{"compound": "VTiSi₂", "space_group": "Cmmm", "method": "PBEsol", "enthalpy of formation [eV/atom]": -0.5}
{"compound": "TiSiC₂", "space_group": "P6₃mc", "method": "PBE", "enthalpy of formation [eV/atom]": -0.1}
{"compound": "Si5C3Ge2", "space_group": "I-4m2", "system": "-3% biaxial strain in the (001) plane", "method": "GFN1-xTB (tight binding)", "electronic density of states near the Fermi level (within about 0.2 eV) [states/eV per atom]": 0.167}
{"compound": "Sn3Si5", "space_group": "P3m1", "method": "LDA", "remark": "doubtful: it includes the strain energy of another functional's geometry", "enthalpy of formation [eV/atom]": 0.1}
{"compound": "V₄InC₃", "space_group": "P6₃/mmc", "method": "PET-OMAD-S (machine-learned potential)", "single-crystal elastic constant C44 [GPa]": 124.7, "Poisson's ratio (Voigt–Reuss–Hill average)": 0.247, "longitudinal sound velocity v_l (polycrystalline) [km/s]": 7.297, "transverse elastic wave velocity in the polycrystal [km/s]": 4.231, "Debye temperature Θ_D from the average sound velocity [K]": 632.5}
{"compound": "ScNbO4", "space_group": "P-4m2", "system": "at 2 GPa", "method": "GW (G0W0@PBE)", "computed direct band gap [eV]": 3.132, "experiment": "ScNbO4 (monoclinic wolframite-type, P2/c) at ambient pressure: band gap = 4.8 eV (powder, UV-vis diffuse reflectance)"}
{"compound": "γ-InSe", "space_group": "R3m", "method": "GLLB-SC", "reciprocal of the direction-averaged inverse hole effective mass [m₀]": 0.178, "experiment": "hole mass = 0.73 m_e (3-layer polytype, in the basal plane, photoluminescence of acceptor levels)"}
{"compound": "strontium peroxide (SrO₂)", "space_group": "I4/mmm", "method": "MACE-MPA-0 (machine-learned potential)", "enthalpy of formation [eV/atom]": -2.1, "experiment": "formation enthalpy = -2.22 eV/atom (298 K)"}
{"compound": "Ta2Ga", "space_group": "P63/mmc", "method": "PBE", "mass density [g/cc]": 14.01, "average nearest-neighbor distance [Å]": 2.701, "cell parameter a [Å]": 4.640, "lattice constant c [Å]": 5.489, "average first-shell bond length around the Ta site [Å]": 2.928}
{"compound": "IrNi3Si4", "space_group": "Cc", "system": "+1.6% uniaxial strain along [001]", "method": "r²SCAN", "cell parameter a [Å]": 6.455, "unit-cell parameter b [Å]": 10.60, "lattice constant c [Å]": 6.785, "mass density [g/cc]": 7.877, "average nearest-neighbor distance [Å]": 2.306, "minimum distance from Ir to its nearest neighbors [Å]": 2.352}
{"compound": "ZrHfO4", "space_group": "P-4m2", "system": "-1% biaxial strain in the (001) plane", "method": "AM05", "cell volume per atom [Å³/atom]": 11}
{"compound": "Nb₄AsP₃", "space_group": "C2", "method": "r²SCAN", "electronic density of states near the Fermi level (within about 0.4 eV) [states/eV per atom]": 0.227}
{"compound": "Li₂HfCoP₂", "space_group": "P4̄m2", "method": "PET-OMat-S (machine-learned potential)", "cell volume per atom [Å³/atom]": 16}
{"compound": "WVS₄", "space_group": "P6̄m2", "system": "-2% biaxial strain in the (0001) plane", "method": "PBE+D3(BJ)", "cell parameter a [Å]": 3.084, "lattice constant c [Å]": 11.92, "mass density [g/cc]": 6.141, "average nearest-neighbor distance [Å]": 2.359, "minimum distance from V to its nearest neighbors [Å]": 2.325, "distance from vanadium to the furthest atom in its first coordination sphere [Å]": 2.325}
{"compound": "oxygen (O)", "space_group": "P3₂21", "method": "rev-vdW-DF2", "reciprocal of the direction-averaged inverse hole effective mass [m₀]": 3.406}
{"compound": "AlB7N8", "space_group": "Amm2", "method": "rev-vdW-DF2", "cell volume per atom [Å³/atom]": 9}
{"compound": "In2GeSiO7", "space_group": "Cm", "system": "+3.6% biaxial strain in the (001) plane", "method": "PBE", "distance from germanium to the furthest atom in its first coordination sphere [Å]": 1.776, "strain perpendicular to the (001) plane [%]": -3.765}
{"compound": "TaCu₅", "space_group": "R3̄c", "method": "MACE-MPA-0 (machine-learned potential)", "cell volume per atom [Å³/atom]": 13}
{"compound": "GaAlN₂", "space_group": "P3m1", "system": "+3.6% uniaxial strain along [1-100]", "method": "PBE+D3(BJ)", "cell volume per atom [Å³/atom]": 11}
{"compound": "Al₄S₃Se₃", "space_group": "P2/m", "method": "vdW-DF", "remark": "doubtful", "effective mass of electrons [m₀]": 0.32}
{"compound": "TaPBr", "space_group": "P6̄m2", "method": "r²SCAN", "remark": "doubtful: it includes the strain energy of another functional's geometry", "enthalpy of formation [eV/atom]": -0.3}
{"compound": "Ir₂NiSi₆", "space_group": "I4/mmm", "method": "PBE", "electronic density of states near the Fermi level (within about 0.2 eV) [states/eV per atom]": 0.279}
{"compound": "Ti₄Ni₄GeSi₃", "space_group": "Pm", "method": "PBEsol", "cell volume per atom [Å³/atom]": 13}
{"compound": "Ag₄PdNiSn₂", "space_group": "Pm", "system": "+3% biaxial strain in the (001) plane, other dimensions held", "method": "PBEsol", "computed E_gap [eV]": 0.0}
{"compound": "RbCsPtI₆", "space_group": "F4̄3m", "method": "PET-OMat-S (machine-learned potential)", "polycrystalline shear modulus in the Voigt-Reuss-Hill approximation [GPa]": 4.17, "E_Hill [GPa]": 10.85, "single-crystal elastic constant C11 [GPa]": 12.72, "single-crystal elastic constant C12 [GPa]": 7.36, "single-crystal elastic constant C44 [GPa]": 5.60, "Poisson's ratio (Voigt–Reuss–Hill average)": 0.302}
{"compound": "calcite (calcium carbonate)", "system": "+0.75% shear strain between [1-100] and [0001]", "method": "r²SCAN", "remark": "doubtful", "reciprocal of the direction-averaged inverse hole effective mass [m₀]": 2.648}
{"compound": "wurtzite CdO", "space_group": "P63mc", "method": "PET-OMat-S (machine-learned potential)", "cell volume per atom [Å³/atom]": 17, "experiment": "CdO (Fm-3m): volume = 12.94 Å³/atom (diffraction)"}
{"compound": "Ge₂HfZrO₆", "space_group": "P4/mmm", "method": "SevenNet-0 (machine-learned potential)", "lowest optical-branch frequency at the BZ center (negative for an imaginary mode) [cm^-1]": -294.4}
{"compound": "Cd₂SeTe", "space_group": "R3m", "system": "-1.2% biaxial strain in the (0001) plane", "method": "PBE", "remark": "without LO-TO splitting", "highest Γ-point phonon frequency [cm^-1]": 165}
{"compound": "germanium monosulfide (GeS)", "system": "atomically thin sheet", "method": "HSE06", "computed direct band gap [eV]": 1.961}
{"compound": "tin selenide (SnSe)", "space_group": "P6₃mc", "method": "MACE-MPA-0 (machine-learned potential)", "remark": "doubtful: it includes the strain energy of another functional's geometry", "enthalpy of formation [eV/atom]": -0.3, "experiment": "SnSe (SOL-B): formation enthalpy = -22.6 kcal/mol, or -0.49 eV/atom (298 K)"}
{"compound": "germanium telluride (GeTe)", "system": "atomically thin sheet", "method": "SCAN", "ionization potential [eV]": 4.1}